Simulation summary

Within DFT-r2SCAN, monoclinic PdMgC (space group C2/m) is found to have a V/N of 14 A^3/atom.
rhombohedral Au2P2S6 (space group R-3m) was studied in DFT-r2SCAN, where its V/N equals 66 A^3/atom.
Within DFT-r2SCAN, YTaN (space group R-3m) is found to have a V/N of 16 A^3/atom.
tetragonal Sc5Si3 (space group I4/mcm) was studied in DFT-r2SCAN, where its V/N equals 20 A^3/atom.
Within DFT-r2SCAN, orthorhombic WZrBaN4 (space group Pna2_1) is found to have a V/N of 18 A^3/atom.
tetragonal SnSF2 (space group I-4m2) was studied in r²SCAN+rVV10, where its V/N equals 18 A^3/atom.
rhombohedral Ga2TeSe (space group R3m) was studied in r²SCAN+rVV10, where its V/N equals 27 A^3/atom.
monoclinic BiVO4 (bismuth vanadate) (space group C2) was studied in DFT-r2SCAN, where its V/N equals 13 A^3/atom. When BiVO4 (Pbcn) is measured, the volume is 13.51 Å³/atom (diffraction).
Within DFT-r2SCAN, rhombohedral Zn2HfMg (space group R3m) is found to have a V/N of 18 A^3/atom.
Within r²SCAN+rVV10, Bi2IrVTe6 (space group R-3m) is found to have a V/N of 29 A^3/atom.
Within DFT-r2SCAN, rhombohedral V14AlN15 (space group R-3m) is found to have a V/N of 8 A^3/atom.
Within r²SCANh, tetragonal Bi2O3 (bismuth oxide) (space group P4_2) is found to have a V/N of 22 A^3/atom. Measurements on Bi2O3 (P-421c) find a volume of 16.91 Å³/atom (diffraction).
Within DFT-r2SCAN, triclinic MgSc4Si2 (space group P-1) is found to have a V/N of 21 A^3/atom.
monoclinic La2Ca3N4 (space group C2/m) was studied in DFT-r2SCAN, where its V/N equals 19 A^3/atom.
Within DFT-r2SCAN, monoclinic GaSi3 (space group C2/m) is found to have a V/N of 20 A^3/atom.
rhombohedral VCr3Rb3CsCl12 (space group R-3) was studied in r²SCAN+rVV10, where its V/N equals 25 A^3/atom.
Within DFT-r2SCAN, Y2Fe2GaGe2Si (space group P1) (no spin) is found to have a V/N of 17 A^3/atom.
Within r²SCAN+U, triclinic Li16Cu8V7O32P (space group P1) is found to have a V/N of 11 A^3/atom.
tetragonal Fe5ZrGe (space group P4/nmm) was studied in DFT-r2SCAN, where its V/N equals 14 A^3/atom.
Within DFT-r2SCAN, V3Fe3Sn4 (space group P3m1) is found to have a V/N of 18 A^3/atom.
BaCaPb2Sn2 (space group R-3m) was studied in DFT-r2SCAN, where its V/N equals 35 A^3/atom.
Within DFT-r2SCAN, tetragonal Ir49Re3Hf12 (space group I4/mmm) is found to have a V/N of 15 A^3/atom.
VRh2Be (space group Fm-3m) was studied in DFT-PBEsol, where its V/N equals 12 A^3/atom.
MgAlNbWN4 (space group Pbcm) was studied in DFT-r2SCAN, where its V/N equals 10 A^3/atom.